First-principles data

We ran DFT (PBEsol) on MgHfIrIn in F-43m (remark: without LO-TO splitting) and found that its highest optical phonon frequency at Γ is 266 cm^-1.
We ran r2SCAN meta-GGA on AuCd2AlSe4 in No. 121 (remark: without LO-TO splitting) and found that its highest optical phonon frequency at Γ is 343 cm^-1.
We ran PBEsol+D3(BJ) on rock-salt GaN in Fm-3m (remark: without LO-TO splitting) and found that its highest optical phonon frequency at Γ is 267 cm^-1. Experiment gives GaN (F-43m) a highest zone-centre phonon of 552 cm⁻¹.
We ran HSE06 hybrid DFT on CuAlBi in No. 186 (remark: without LO-TO splitting) and found that its highest optical phonon frequency at Γ is 230 cm^-1.
When zinc-blende BeS in No. 216 (under biaxial strain of -1% in the (110) plane) is calculated with r2SCAN meta-GGA (remark: without LO-TO splitting), the highest optical phonon frequency at Γ is 583 cm^-1.
When CuAgHgSnSe2Te2 in C2 (-0.8% biaxial strain in the (010) plane) is calculated with DFT (PBEsol) (remark: without LO-TO splitting), the highest optical phonon frequency at Γ is 203 cm^-1.
We ran r2SCAN meta-GGA on LiFeF4 in No. 82 (remark: without LO-TO splitting) and found that its highest optical phonon frequency at Γ is 634 cm^-1.
When W2Al in No. 140 is calculated with HSE06 hybrid DFT (remark: without LO-TO splitting), the highest optical phonon frequency at Γ is 549 cm^-1.
We ran PET-OMat-S (machine-learned potential) on Y2Ga2AlN5 in No. 166 (remark: without LO-TO splitting) and found that its highest optical phonon frequency at Γ is 648 cm^-1.
We ran DFT-LDA on Pb3Ge5 in No. 38 (under biaxial strain of +2.25% in the (010) plane) (remark: without LO-TO splitting) and found that its highest optical phonon frequency at Γ is 234 cm^-1.
We ran PET-OMat-S (machine-learned potential) on SnFe3Ge2 in No. 191 (remark: without LO-TO splitting) and found that its highest optical phonon frequency at Γ is 282 cm^-1.
When ordered Hg0.2Zn0.8Se0.6Te0.4 in No. 160 is calculated with PET-MAD-S 1.6 (machine-learned potential) (remark: without LO-TO splitting), the highest optical phonon frequency at Γ is 231 cm^-1.